Computed values

Within MACE-MPA-0 (machine-learned potential), Ba4LiAg3P4 (space group Imm2, orthorhombic) is found to have a ΔHf of -0.8 eV/atom.
Within MS0, A15 V3Ir (space group Pm-3n, cubic) is found to have a near-Fermi-level density of states (DOS, window half-width ≈ 0.2 eV) of 0.438 states/eV per atom.
Within vdW-DF, MgLu2CoO6 (space group R-3, rhombohedral) is found to have a mean atomic volume of 11 Å^3/atom.
Cu3AsSe4 (space group I-42m) (+1.5% shear strain between [110] and [001]) was studied in r2SCAN+D4, where its near-Fermi-level density of states (DOS, window half-width ≈ 0.2 eV) equals 0.243 states/eV per atom, its strain energy per atom equals 0.550 meV/atom and its shearing stress equals 0.555 GPa.
MnBeZn2O4 (space group I-42m) (-1.6% uniaxial strain along [110]) was studied in HSE06 hybrid DFT, where its unit-cell parameter a equals 4.448 Å, its unit-cell parameter c equals 8.589 Å, its calculated density equals 5.057 g/cm3, its avg. NN distance rNN equals 1.788 Å, its shortest Zn–neighbor distance in the first coordination shell equals 1.972 Å and its longest Zn–X distance (X = first-shell neighbor) equals 1.972 Å.
Within HSE06 hybrid DFT, Ga3AlN3P (space group R3m) (-1% biaxial strain in the (0001) plane) is found to have a theoretical minimum direct band gap of 0.903 eV.
Within r2SCAN+D3(BJ), Ca3Al3Si2NbO14 (space group P321) (remark: doubtful: it includes the strain energy of another functional's geometry) is found to have a ΔHf of -3.3 eV/atom.
Within AM05, Al2In2P2AsSb (space group P1, triclinic) is found to have a ΔHf of -0.3 eV/atom.
Ba2B2S5 (space group P1, triclinic) was studied in DFT (PBEsol), where its ΔHf equals -1.2 eV/atom.
Measurements on unstrained TaN (P-62m) find a volume of 11.34 Å³/atom (diffraction). epsilon-tantalum nitride (space group P-62m, hexagonal) (-1.6% biaxial strain parallel to (0001)) was studied in HISS+SOC, where its mean atomic volume equals 11 Å^3/atom.
Within DFT (PBEsol), Sr2Sb2O5 (space group C2/m, monoclinic) (remark: doubtful) is found to have a reciprocal of the direction-averaged inverse hole effective mass of 0.909 m0.
Within PBEsol+D3(BJ), SiGeCl4 (space group Pmn21, orthorhombic) (+3% biaxial strain parallel to (100)) is found to have a theoretical minimum direct band gap of 1.953 eV.
MoMn2Si (space group Fm-3m, cubic) was studied in r2SCAN+rVV10 (remark: doubtful: it includes the strain energy of another functional's geometry), where its ΔHf equals -0.2 eV/atom.
Ga2TaNbO8 (space group P2, monoclinic) was studied in DFT (PBEsol), where its Hill-averaged shear modulus GH equals 83.90 GPa, its polycrystalline Young's modulus (Hill) equals 221.9 GPa, its VRH Poisson's ratio equals 0.322, its longitudinal acoustic velocity (polycrystalline average) equals 6.730 km/s and its isotropic aggregate VS equals 3.446 km/s.
Ti2VC3 (space group Immm, orthorhombic) was studied in rMS-RPBEl, where its ΔHf equals -0.8 eV/atom.
MgGa2SiO6 (space group R3, rhombohedral) was studied in DFT (PBEsol) (remark: without LO-TO splitting), where its highest phonon wavenumber at q = 0 (without LO–TO splitting) equals 716 cm^-1.
CrSn4 (space group Im-3m, cubic) (lattice parameters set to CrAl4 values) was studied in PBEsol+SOC, where its near-Fermi-level density of states (DOS, window half-width ≈ 0.2 eV) equals 0.558 states/eV per atom, its maximum site-projected spin moment equals 1.404 μB and its maximum magnitude of the site-projected orbital moment equals 0.008 μB.
Within HSE06 hybrid DFT, Sr2EuAl (space group P4mm, tetragonal) is found to have a mean atomic volume of 42 Å^3/atom.
Within DFT (PBEsol), Sn2GeSiO8 (space group Imm2, orthorhombic) is found to have a mean atomic volume of 10 Å^3/atom.
La4Ge2Br3Cl (space group Cm, monoclinic) was studied in PET-MAD-S 1.6+D3(BJ) (machine-learned potential), where its K0 equals 26 GPa.
ZnHg3Se4 (space group Amm2, orthorhombic) was studied in HISS, where its theoretical minimum direct band gap equals 0.795 eV.
Ga2Al2As3Bi (space group Cmm2, orthorhombic) was studied in r2SCANh, where its theoretical VBM–CBM gap equals 0.9 eV.
Within WC, CsRbLi2Br4 (space group Amm2, orthorhombic) (remark: doubtful: it includes the strain energy of another functional's geometry) is found to have a ΔHf of -1.8 eV/atom.
Within optPBE-vdW, Cd5Sn3Se8 (space group R-3m, rhombohedral) (+3% biaxial strain parallel to (0001)) is found to have a mean atomic volume of 26 Å^3/atom.